Simulation summary

DFT (PBEsol) predicts that Sn2Cu3Co3 (Pmmm) (+1% [010] uniaxial strain) has a volume of 12.9 Å³/atom.
MS-PBEl gives ZnTe (Pnma) (under 1 GPa) a theoretical smallest direct gap of 1.679 eV. In experiments on ZnTe (F-43m) at ambient pressure, the band gap is 2.26 eV (bulk).
MACE-MPA-0 (machine-learned potential) predicts that Mo3Co2Cu3 (P-62m) has a volume of 13.2 Å³/atom.
r2SCAN meta-GGA predicts that Sn2Au2Np (I4/mmm) (remark: not the ground state) has an energy of formation of -0.33 eV/atom.
rev-vdW-DF2 predicts that SnPbSe2 (P-1) has a hole mass (harmonic mean over directions) of 0.125 m_e.
HSE06+BSE gives hexagonal TiZnO3 (-0.5% [0001] uniaxial strain) a binding energy of the lowest direct exciton of 0.419 eV, an energy of the lowest bright exciton of 4.467 eV and a refractive index at 589 nm with excitons of 2.397.
DFT-LDA predicts that Ta6PbC3Ge4 (R3m) has a density of states within about 0.4 eV of the Fermi level of 0.715 states/eV per atom.
DFT (PBEsol) predicts that CoRh2Ta (Ama2) (in the unit cell of WRh2Co) has a density of states within about 0.2 eV of the Fermi level of 0.739 states/eV per atom.
r2SCAN meta-GGA predicts that CuBa2Si2O7 (P-42_1m) (under 4 GPa) has a volume of 14.7 Å³/atom. In the lab, CuBa2Si2O7 (P-421m) at ambient pressure shows a volume of 15.19 Å³/atom (diffraction).
r2SCAN meta-GGA predicts that Sn3Ge2 (Cm) has a density of states within about 0.2 eV of the Fermi level of 0.395 states/eV per atom.
AM05 gives MoTi7 (P4/mmm) a theoretical band gap of 0.00 eV.
r2SCAN meta-GGA gives InV5 (Cmmm) an elastic Debye temperature of 450.1 K.
DFT (PBEsol) predicts that Sn5Co4Fe (P4/mmm) has a net moment of 0.37 μB/atom.
r2SCAN meta-GGA gives TiMnF6 (Fm-3m) (under biaxial strain of -1.5% in the (111) plane, other dimensions fixed) a net moment of 0.62 μB/atom.
r2SCAN meta-GGA gives ReCsCl6 (R-3m) (under 1 GPa) (remark: doubtful: the average over energy may be far from the value at the Fermi level itself, and can even change the other way) a density of states within about 0.2 eV of the Fermi level of 0.479 states/eV per atom.
r2SCAN+rVV10 predicts that TaWCo3Cu (R3m) has a density of states within about 0.2 eV of the Fermi level of 0.925 states/eV per atom, a spin polarisation near the Fermi level of -10.42 % and a largest spin moment on one atom of 1.869 μB.
r2SCAN meta-GGA gives Au3Cu (Pm-3m) (-2% biaxial strain in the (110) plane) a volume of 16.0 Å³/atom. Experiment gives unstrained Au3Cu (Pm-3m) a volume of 17.07 Å³/atom (diffraction).
HSE06 hybrid DFT gives scheelite-type YVO4 (I41/a) a theoretical smallest direct gap of 4.489 eV. Experimentally, YVO4 (zircon, I41/amd) has a band gap of 3.8 eV (single crystal, optical absorption and reflectance).
vdW-DF-cx gives Mg2HgZnTe4 (R3m) an energy of formation of -0.52 eV/atom.
MACE-MPA-0 (machine-learned potential) predicts that Ga2Ni4TaSc (P-6m2) has a shear modulus (Hill average) of 68.23 GPa, a Young's modulus (Hill average) of 178.1 GPa, an elastic constant C11 of 262.1 GPa, an elastic constant C12 of 122.9 GPa, an elastic constant C13 of 89.45 GPa and an elastic constant C33 of 246.1 GPa.
r2SCAN meta-GGA gives W3MoNb12 (I4/mmm) a density of states within about 0.4 eV of the Fermi level of 1.079 states/eV per atom.
DFT (PBEsol) predicts that MoV3Nb2 (R-3m) (under biaxial strain of -2% in the (0001) plane) has an energy relative to the unstrained cell of 10.89 meV/atom and a mean in-plane stress, positive in tension of -5.835 GPa.
rev-vdW-DF2 gives ZrSn2S3Te3 (P3m1) ([11-20] axis strained by +1.6%, remaining dimensions unchanged) a theoretical band gap of 0.00 eV.
DFT (PBEsol) gives Pt2Co3 (P-3m1) (under biaxial strain of +1.5% in the (0001) plane, other dimensions fixed) a largest spin moment on one atom of 1.890 μB and a mean in-plane stress, positive in tension of 8.667 GPa.
r2SCAN meta-GGA gives α-Sn (Fd-3m) a bulk modulus of 38 GPa. When it is measured, the bulk modulus is 43 GPa (diamond cubic (alpha)).
B3LYP gives Mg6Si2NF (Fm-3m) (under biaxial strain of +1.6% in the (111) plane, other dimensions fixed) an energy relative to the unstrained cell of 4.004 meV/atom and a mean in-plane stress, positive in tension of 2.581 GPa.
DFT-LDA gives CaCrIrGe2 (I-4m2) an energy of formation of -0.46 eV/atom.
DFT (PBEsol) gives Al3Ir2PtCo2 (Pmm2) a density of states within about 0.2 eV of the Fermi level of 0.583 states/eV per atom, a spin polarisation near the Fermi level of -9.24 % and a largest spin moment on one atom of 0.962 μB.
rev-vdW-DF2 gives Pb2H2Cl4 (P21/c) a mean electron mass of 0.73 m_e.
DFT (PBEsol) gives TaMoCo4Al2 (P4/mmm) a lattice constant a of 4.130 Å, a lattice constant c of 5.874 Å, a density of 9.392 g/cm³, a mean distance to the nearest neighbour of 2.528 Å, a shortest distance from Mo to its first shell of neighbours of 2.523 Å and a longest distance from Mo to its first shell of neighbours of 2.523 Å.
PBEsol+DMFT gives δ′-NbN (sheared by +3.38% between the [0001] and [1-100] axes) a theoretical band gap of 0.00 eV. In the lab, unstrained NbN (Fm-3m) shows a band gap of 0 eV (a metal, no gap).
DFT (PBEsol) predicts that Rh7Si (Fm-3m) has a volume of 13.3 Å³/atom.